[PET-MAD-S 1.6+D3(BJ) (machine-learned potential)] monoclinic In3TeSeS in No. 8: compression modulus = 25 GPa
[r²SCAN] MoO3 in P4/nmm: compression modulus = 106 GPa
[rigid-ion Morse (force field)] monoclinic Ti2GeO6 in No. 5 (remark: doubtful): compression modulus = 95 GPa
[optB88-vdW] Al6As2PSb3 in Cm: compression modulus = 58 GPa
[GGA-PBEsol] ilmenite-type LiTaO3 in No. 148: compression modulus = 90 GPa; vs measured: LiTaO3 (trigonal, R3c): bulk modulus 126.36 GPa (298 K, Hill average of measured adiabatic single-crystal elastic constants)
[GGA-PBEsol] tetragonal TaP in No. 109: compression modulus = 220 GPa; vs measured: bulk modulus 225 GPa (synchrotron XRD in a diamond anvil cell)
[SevenNet-0 (machine-learned potential)] monoclinic Mg2CdIn2SiO8 in No. 8: compression modulus = 127 GPa
[CHGNet 0.3.0 (machine-learned potential)] Li4MnFe3As4O16 in Pm (remark: not the ground state): compression modulus = 62 GPa
[MACE-MPA-0 (machine-learned potential)] Na2Ga2SiGe3O12 in P1: compression modulus = 97 GPa
[MACE-MPA-0 (machine-learned potential)] GeSnO4 in P21/c: compression modulus = 185 GPa
[PET-MAD-S 1.6 (machine-learned potential)] cubic AuAlGa in No. 216: compression modulus = 98 GPa
[MACE-MPA-0 (machine-learned potential)] MoGeSi in Cmcm: compression modulus = 189 GPa
[GGA-PBEsol] trigonal KTlTiF6 in No. 156: compression modulus = 30 GPa
[PET-OMAD-S (machine-learned potential)] SnSi4C3Ge2 in P3m1: compression modulus = 118 GPa
[PET-OMat-S (machine-learned potential)] monoclinic In5Al3AsPSb6 in No. 6: compression modulus = 44 GPa
[CHGNet 0.3.0 (machine-learned potential)] ferroelectric LiNbO3 in R3c: compression modulus = 92 GPa; vs measured: bulk modulus 115.4 GPa (single crystal, 298 K, constant E, Reuss value from measured single-crystal elastic constants)
[GGA-PBEsol] rhombohedral InAg3O2 in No. 166: compression modulus = 56 GPa
[GGA-PBE] monoclinic WMo2AlN4 in No. 8: compression modulus = 126 GPa
[PET-OMat-S (machine-learned potential)] rhombohedral AlInGa2S6 in No. 146: compression modulus = 80 GPa
[MACE-MPA-0 (machine-learned potential)] Al6WO12 in R-3: compression modulus = 211 GPa
[GGA-PBE] CuAu-ordered Al0.5Ga0.5As: compression modulus = 64 GPa
[GGA-PBE] cubic ordered Ba0.25Sr0.75S in No. 221: compression modulus = 46 GPa
[PBE+D3(BJ)] monoclinic Sn2ZnO3 in No. 11: compression modulus = 31 GPa
[PET-MAD-S 1.6 (machine-learned potential)] rhombohedral Au6AsPS6 in No. 146: compression modulus = 29 GPa